| crystal | space group | system | theory | remark | result | lab value |
|---|---|---|---|---|---|---|
| Pb2(VO)3(SeO3)5 | Pnma | - | PBE+D3 | D3 may have made this false | formation energy -1.37 eV per atom | - |
| calcite-type NiCO3 | - | - | PBE0 | - | formation energy -1.53 eV per atom | formation enthalpy -696.2 kJ/mol (hexagonal, 298 K) |
| Co2VGa | Fm-3m | - | BEEF-vdW | - | lattice constant a 5.785 Å | a = 5.779 Å |
| Mn7SiO12 | I41/acd | - | PBE+D3 | D3 may have made this false | lattice constant a 9.484 Å; lattice constant c 18.656 Å | a = 9.44, c = 18.76 Å (braunite) |
| K3Ta2AsS11 | Cc | using the r²SCAN-relaxed structure | TASK | - | calculated least direct gap 2.58 eV | optical gap 2.21 eV (powder, electronic absorption spectroscopy) |
| cubic Hf3N4 | I-43d | - | rVV10 | - | elastic constant C33 371 GPa; elastic constant C44 97.4 GPa; elastic constant C66 97.4 GPa | - |
| GdRu2 | P63/mmc | - | PET-OMATPES (a learned potential that was trained on r2SCAN), at its own relaxed structure and not DFT's | - | formation energy -0.28 eV per atom | formation enthalpy -65.1 kJ/mol (powder, direct synthesis calorimetry) |
| Tm2ZnS4 | Pnma | - | r2SCAN0 | - | formation energy -2.09 eV per atom | - |
| KH3Se2O6 | Pbcn | - | hybrid DFT (HSE06) | - | lattice constant a 16.452 Å; lattice constant b 6.468 Å; lattice constant c 6.480 Å | - |
| η′-Cu6Sn5 | - | - | PBE+D3 | - | isotropic shear modulus 41.7 GPa; isotropic Young's modulus 109 GPa; isotropic Poisson's ratio 0.307; elastic constant C11 160 GPa; elastic constant C12 65.5 GPa; elastic constant C13 60.4 GPa | shear modulus 35.9 GPa (ultrasonic pulse-echo), Young's modulus 130 GPa (nanoindentation), Poisson's ratio 0.31 (ultrasonic pulse-echo) |
| Ca(OH)2 | P-3m1 | - | r2SCAN+rVV10 | - | calculated band gap 4.91 eV | - |
| SmPO4 | P21/c | - | r2SCAN+D4 | - | formation energy -3.32 eV per atom | formation enthalpy -1966 kJ/mol (monazite, powder, 298.15 K, high temperature drop solution calorimetry) |
| half-Heusler NbFeSb | - | - | AM05 | - | volume 16.9 Å³ per atom | - |
| zinc-blende CdTe | F-43m | on the r2SCAN+rVV10 structure | HLE17 | - | calculated least direct gap 1.40 eV | band gap 1.4 eV (zincblende) |
| Bi2Ge3O9 | P63/m | - | PBE0 | - | calculated least direct gap 5.40 eV | - |
| Fe2MnGa | Fm-3m | - | MS2 | - | lattice constant a 5.675 Å | - |
| antifluorite Li2O | - | - | MS2 | - | calculated least direct gap 5.86 eV | - |
| cubic Laves phase TmPt2 | - | - | r2SCAN0 | - | volume 17.9 Å³ per atom | volume 17.97 Å³/atom (diffraction) |
| gray As | - | - | r2SCAN0, Reuss's bound, as under hydrostatic pressure | it relaxed far from the starting structure | bulk modulus 7 GPa | bulk modulus 63.1 GPa (298 K) |
| marcasite-type FeSe2 | Pnnm | - | hybrid DFT (HSE06) | - | elastic constant C33 215 GPa; elastic constant C44 75.0 GPa; elastic constant C66 117 GPa | - |
| ZrIrSn | P-62c | - | MACE-MPA-0 (a learned potential that was trained on PBE), at its own relaxed structure and not DFT's | - | volume 19.4 Å³ per atom | ZrIrSn (P-62m): volume 18.88 Å³/atom (diffraction) |
| CsErZnTe3 | Cmcm | - | rVV10 | - | volume 36.1 Å³ per atom | volume 35.01 Å³/atom (153 K, diffraction) |
| cubic EuTiO3 | - | - | RPBE | - | volume 12.4 Å³ per atom | volume 11.91 Å³/atom (diffraction) |
| Ta2AlC MAX phase | - | - | DFT-LDA | without LO-TO splitting | highest zone-center phonon 691 cm⁻¹ | - |